First-principles data

Within PBEsol+DMFT, AuCoBa<sub>2</sub>N [P4/mmm, tetragonal] is found to have a calculated band gap of 0.00 eV.
SnNi<sub>2</sub>Co<sub>2</sub>U [Imm2, orthorhombic] was studied in TM, where its calculated band gap equals 0.00 eV.
Within AM05, Cr<sub>8</sub>NbTaHf<sub>2</sub> [P-4m2, tetragonal] is found to have a calculated band gap of 0.00 eV.
cinnabar-type mercury(II) selenide [P3<sub>2</sub>21, trigonal] (pressurized to 0.5 GPa) was studied in DFT (LDA), where its calculated band gap equals 0.45 eV. As measured, HgSe (F-43m) at ambient pressure has a band gap of 0.0 eV (zero-gap material).
Within SOGGA, Na<sub>2</sub>TeF<sub>6</sub> [P-31m, trigonal] (P-31m-ordered, unlike-pair fraction 33%) is found to have a calculated band gap of 2.11 eV.
Within HISS, tantalum digermanide [Pnma, orthorhombic] (uniaxial [100] strain of +1%) is found to have a calculated band gap of 0.00 eV. As measured, unstrained TaGe2 (C40, P6222) has a band gap of 0 eV (a metal, no gap).
SrCaPd2Sn4Si2 [C2] was studied in HSEsol, where its calculated band gap equals 0.00 eV.
Within DFT (PBEsol), RbIBr<sub>6</sub> [P-1, triclinic] is found to have a calculated band gap of 1.69 eV.
Within GW (G0W0@r²SCAN), In<sub>3</sub>N<sub>2</sub>P [Cmc2<sub>1</sub>, orthorhombic] is found to have a calculated band gap of 0.69 eV.
Within rVV10, PbH<sub>2</sub>S<sub>2</sub> [P-3m1, trigonal] is found to have a calculated band gap of 1.06 eV.
CaS<sub>2</sub>C<sub>2</sub>O<sub>6</sub>F<sub>6</sub> [R-3, rhombohedral] (+1.2% biaxial strain parallel to (0001)) was studied in GW (G0W0@HSE06), where its calculated band gap equals 10.63 eV.
ZnMg<sub>2</sub>HgTe<sub>4</sub> [Pmm2, orthorhombic] was studied in DD-PBE0, where its calculated band gap equals 1.67 eV.
ScAsO<sub>3</sub> [R3m, rhombohedral] was studied in PBEsol0+SOC, where its calculated band gap equals 6.37 eV.
Within DFT (r2SCAN), Cd<sub>2</sub>HgS<sub>2</sub>Te [P3m1, trigonal] is found to have a calculated band gap of 0.00 eV.
potassium hydride [Fm-3m, cubic] was studied in AM05, where its calculated band gap equals 3.33 eV.
Within TASK, Pt<sub>2</sub>MoS<sub>4</sub>Te<sub>2</sub> [C2/m, monoclinic] (remark: doubtful: the gap is so narrow that the bands may be crossed or inverted) is found to have a calculated band gap of 0.05 eV.
RhCo<sub>2</sub>Fe [I-4m2, tetragonal] was studied in PBEsol+SOC, where its calculated band gap equals 0.00 eV.
Within HISS+SOC, rubidium monouranate [I4/mmm, tetragonal] is found to have a calculated band gap of 3.97 eV.
Within DFT (PBEsol), CeCoSi [P4/nmm] (+1.5% uniaxial strain along [001]) is found to have a calculated band gap of 0.00 eV. In experiments on unstrained CeCoSi (P4/nmm), the band gap is 0 eV (a metal, no gap).
ZrCoNi [Cmcm] was studied in hybrid DFT (HSE06), where its calculated band gap equals 0.00 eV.
Within M08-SO, Pt<sub>3</sub>Ti<sub>2</sub>ZrSi<sub>3</sub> [P3m1, trigonal] (-2% biaxial strain parallel to (0001)) is found to have a calculated band gap of 3.71 eV.
AlAgIrNb [P4<sub>2</sub>/mmc, tetragonal] was studied in DFT (PBEsol), where its calculated band gap equals 0.00 eV.
B-type scandium sesquioxide [C2/m, monoclinic] was studied in r²SCAN+D3(BJ), where its calculated band gap equals 4.07 eV. In the lab, Sc2O3 (Ia-3) shows a band gap of 6.0 eV (approximate).
Al<sub>3</sub>GaB<sub>2</sub>N<sub>6</sub> [P3m1, trigonal] was studied in HSE06@PBE, where its calculated band gap equals 5.01 eV.